Simulation summary

LDA predicts that orthorhombic Al3AsP2 (#44) (remark: without LO-TO splitting) has a maximum zone-center phonon frequency (no LO-TO splitting) of 440 cm⁻¹.
mBJ predicts that hexagonal cadmium telluride has a computed Eg (direct) of 1.762 eV. Experimentally, CdTe (P63mc) has a band gap of 1.47 eV (film, UV-Vis absorption).
vdW-DF-cx gives SiTiN2 (R-3m) (remark: doubtful: it includes the strain energy of another functional's geometry) an enthalpy of formation of -1.33 eV atom⁻¹.
PBEsol predicts that tetragonal AgSr (#123) has a density of states within about 0.4 eV of the Fermi energy of 0.680 states/eV per atom and a maximum phonon frequency at Γ (simulation cell) of 126.0 cm⁻¹.
PBEsol gives tetragonal N3VZr2 (#139) (remark: not the ground state) a bulk modulus K of 249 GPa.
PBEsol gives tetragonal HgMgS2 (#115) (lattice fixed to that of CdHgS2) (remark: without LO-TO splitting) a maximum zone-center phonon frequency (no LO-TO splitting) of 312 cm⁻¹.
PET-OMat-S+D3(BJ) (machine-learned potential) predicts that InAl2NAs2 (I-4m2) (remark: without LO-TO splitting) has a maximum zone-center phonon frequency (no LO-TO splitting) of 444 cm⁻¹.
PBEsol predicts that InAl2N3 (I-4m2) (-3% biaxial strain in the (001) plane) has an electron effective mass m* of 0.22 m_0.
PET-OMat-S (machine-learned potential) predicts that trigonal Al2C2HfTa3 (#156) has a mean atomic volume of 15.0 Å3/atom.
HSE06@PBE gives antifluorite sodium oxide (pressure: 15 GPa) a computed band gap Eg of 4.42 eV.
r2SCAN+rVV10 predicts that rock-salt calcium sulfide (+2% [001] uniaxial strain, lateral dimensions fixed) has a hole effective mass (harmonic mean over directions) of 0.522 m_0, a total energy per atom referenced to zero strain of 3.918 meV/atom and a σ_uniaxial (tensile > 0) of 2.544 GPa.
PBEsol predicts that 2H-zinc selenide has a Debye temperature ΘD from the average sound velocity of 269.9 K. In the lab, ZnSe (F-43m) shows a Debye temperature of 271 K.